First-principles data

[HSE06] SrLu2O4 [Pnma]: calculated minimum direct band gap = 5.30 eV
[HSE06] Na4SnO4 [P-1]: calculated minimum direct band gap = 3.77 eV
[HSE06] SnP2S6 [R3]: calculated minimum direct band gap = 2.37 eV, calculated band gap in the presence of spin-orbit coupling = 2.16 eV [expt.: band gap = 2.3 eV (layered rhombohedral R3, single crystal, UV-Vis-NIR transmission)]
[HSE06] half-Heusler LiCdAs [F-43m]: calculated minimum direct band gap = 0.69 eV
[HSE06] Mg3V2O8 [Cmce]: calculated minimum direct band gap = 4.97 eV [expt.: optical gap = 3.85 eV (fundamental absorption boundary, optical absorption)]
[HSE06] MgFe(CO3)2 [R-3]: calculated minimum direct band gap = 3.73 eV
[HSE06] NaBO2 [R-3c]: calculated minimum direct band gap = 6.07 eV
[HSE06] β-TeI [C2/m]: calculated minimum direct band gap = 1.62 eV [expt.: TeI (α, P-1): band gap = 1.32 eV (single crystal, 300 K, direct, optical absorption)]
[HSE06] LiCa4B3N6 [Im-3m]: calculated minimum direct band gap = 4.19 eV
[r2SCAN] Ni5O6 [C2/m]: calculated minimum direct band gap = 0.29 eV
[HSE06] ordered CdTe0.2Se0.8 [P3m1]: calculated minimum direct band gap = 0.84 eV [expt.: CdTe0.2Se0.8 (alloy, P63mc): band gap = 1.56 eV (film, optical absorption)]
[r2SCAN] γ-MgAgSb: calculated minimum direct band gap = 0.70 eV